r2SCAN meta-GGA run on ErPtP (P-6m2, No. 187) finished: mean atomic volume = 19 Å^3/atom
r2SCAN+rVV10 run on Pd2AuGa (I4/mmm) finished: mean atomic volume = 15 Å^3/atom
r2SCAN+rVV10 run on Sr4Bi2S (I4/mmm, No. 139) finished: mean atomic volume = 37 Å^3/atom
r2SCAN meta-GGA run on Sn7Ge16RuO48 (P1, No. 1) finished: mean atomic volume = 13 Å^3/atom
r2SCAN meta-GGA run on Na3Ca2BiO6 (Fddd, No. 70) finished: mean atomic volume = 13 Å^3/atom; vs measured: volume 13.41 Å³/atom (294 K, diffraction)
DFT-LDA run on Hf5NiSn3 (P63/mcm) finished: mean atomic volume = 19 Å^3/atom
HSE06 hybrid DFT run on Li23TlNb8O32 (Cm) finished: mean atomic volume = 10 Å^3/atom
r2SCAN meta-GGA run on PdZn4 (I4/m) finished: mean atomic volume = 14 Å^3/atom